Computed values

With r2SCAN meta-GGA, we obtain for the Zr-Al compound Zr2Al (I4/mmm) an atomic volume of 21.3 Å^3/atom.

Calculations on rhombohedral SnTe with r2SCAN meta-GGA yield an atomic volume of 32.9 Å^3/atom. Experiment gives SnTe (Fm-3m) a volume of 31.45 Å³/atom (diffraction).

With r2SCAN+rVV10, we obtain for Cu3PSeS3 (P21) an atomic volume of 17.7 Å^3/atom.

With HSE06 hybrid DFT, we obtain for ZnGeP2 (Pmc21) an atomic volume of 20.1 Å^3/atom. In the lab, ZnGeP2 (I-42d) shows a volume of 20.05 Å³/atom (diffraction).